| Formula | Symmetry | System | Functional | Result | experiment |
|---|---|---|---|---|---|
| TiSnO<sub>3</sub> | R-3 | - | HSE06 hybrid DFT | net spin moment 0.00 μ_B/atom | - |
| NbS<sub>2</sub> | R-3m | - | rev-vdW-DF2 | net spin moment 0.00 μ_B/atom | - |
| C15 LuCo<sub>2</sub> | - | (331) slab | r2SCAN meta-GGA | surface formation energy 1.85 J m-2 | - |
| ScAlO<sub>3</sub> | C2/m | temperature: 300, grain: 1 | r2SCAN meta-GGA | phonon thermal conductivity κ<sub>ph</sub> in the direction where it is highest, from the Boltzmann equation with r2SCAN at room temperature 37.20 W/m·K; Tr(κ<sub>L</sub>)/3 of the isotopically pure material at room temperature (BTE, r2SCAN functional) 26.19 W/m·K; r2SCAN BTE 4ph share of heat-carrying phonon scattering at room temperature 3.0 %; Λ at κ<sub>cum</sub>/κ<sub>L</sub> = 0.5 (r2SCAN phonon BTE, 300 K) 65.4 nm; κ<sub>ph</sub>,a (300 K, r2SCAN BTE) 17.31 W/m·K; lattice thermal cond. κ<sub>latt</sub> ∥ b (T = 300 K, r2SCAN, Boltzmann eq.) 37.20 W/m·K | - |
| ordered Ga<sub>0.5</sub>Al<sub>1.5</sub>Se<sub>3</sub> | P6 | - | r2SCAN meta-GGA | net spin moment 0.00 μ_B/atom | - |
| NaAgIn2Se4 | R-3m | (01-15) surface | r2SCAN meta-GGA | surface formation energy 0.31 J m-2 | - |
| Y<sub>4</sub>Rh<sub>7</sub>As<sub>6</sub> | Im-3m | - | r2SCAN, with independent particles | film extinction coefficient at 365 nm 2.12; thin-film refractive index (n) at λ = 365 nm 2.64 | - |
| MgHfS<sub>3</sub> | R-3 | - | r2SCAN meta-GGA | theoretical bandgap 2.19 eV | - |
| NaFeO<sub>2</sub> | Pna2<sub>1</sub> | - | r2SCAN+U | net spin moment 0.00 μ_B/atom | NaFeO2 (R-3m): saturation moment per atom 1.25 μB (in a saturating field, pulsed-field magnetization to 25 T) |
| NO2F | Cmcm | (100) surface | r2SCAN+rVV10 | valence band maximum below the vacuum level 9.31 eV | - |
| PtAs2 | Pa-3 | temperature: 600, bands: hse06, doping: 21 | Boltzmann transport at a constant relaxation time (r2SCAN's bands fitted to HSE06's, with spin-orbit coupling) | S (p-type, 10²¹ cm⁻³, 600 K, constant τ) 89 μV K⁻¹; inertial (conductivity) effective mass at 10²¹ holes/cm³ and 600 K 0.30 m_0; Fermi surface complexity factor at a hole concentration of 10²¹ cm⁻³ and 600 K 12.0; p-type power factor maximised over carrier concentration at 600 K for a 10 fs scattering time 76.5 μW/(cm K²); maximum p-type power factor along the best axis at 600 K (τ = 10 fs) 76.5 μW/(cm K²); peak σS² along the most favourable axis relative to σS² along the least favourable axis at equal p-type doping (600 K) 1.0 | - |
| InS | R3m | carriers: electrons | a model fitted to full electron-phonon transport (PBEsol, on bands fitted to HSE06's) | optimized power factor S²σ for electron doping (directional mean, model calibrated on full matrix elements) 7.1 μW/(cm K²) | - |